Computed values

formula	space group	system	measured	theory	remark	result
AlBN2	P-4m2	(110) plane strained biaxially by -0.75%	-	PET-MAD-S 1.6 (machine-learned potential)	-	lowest optical phonon at the zone centre (negative if imaginary) 445.2 cm⁻¹; mean lattice thermal conductivity at 300 K 115.0 W/(m K); lattice thermal conductivity across the c axis at 300 K 126.4 W/(m K); lattice thermal conductivity along the c axis at 300 K 92.18 W/(m K); mean lattice thermal conductivity at 300 K with a single isotope of each element 117.9 W/(m K)
NaLiAu2F8	C2/m	-	-	r²SCAN	-	mean electronic relative permittivity 2.421; long-wavelength refractive index (mean over directions) 1.556
SbGa3Se4TeS	Cm	-	-	r²SCAN	-	mean electron effective mass 0.51 m_e
Ga5Al3TeSe7	P3m1	(0001) plane strained biaxially by -0.75%	-	r2SCAN+D3(BJ)	-	energy relative to the unstrained cell 1.081 meV/atom; mean in-plane stress, positive in tension -0.925 GPa
AgSn3	P4/mmm	-	-	HSE06	-	elastic constant C13 55.89 GPa; elastic constant C33 62.60 GPa; elastic constant C44 6.93 GPa; Poisson's ratio (Hill average) 0.461; longitudinal speed of sound in a polycrystal 2.894 km/s; transverse speed of sound in a polycrystal 0.775 km/s
NiBi2	C2/m	-	-	vdW-DF2	-	density of states within about 0.2 eV of the Fermi level 0.479 states/eV per atom
LaPtGe	I4_1md	-	band gap 0 eV (tI12 (LaPtSi type), a metal, no gap)	HSE06	-	calculated band gap 0.0 eV
K2P2SO5	Imm2	-	-	PBEsol	-	lowest optical phonon at the zone centre (negative if imaginary) 29.77 cm⁻¹; mean electronic relative permittivity 2.141; long-wavelength refractive index (mean over directions) 1.463
AgTaCl6	R-3	at 1.5 GPa	-	HISS	without LO-TO splitting	highest zone-center phonon frequency 401 cm-1
L21 FeCo2In	-	-	volume 11.67 Å³/atom (diffraction)	PBEsol	-	volume 13 Å³/atom
HfAu4Al	Cmmm	-	-	PET-MAD-S 1.6 (machine-learned potential)	-	bulk modulus 139 GPa
VWCN	Amm2	in the unit cell of NbWCN	-	r²SCAN	-	density of states within about 0.2 eV of the Fermi level 0.139 states/eV per atom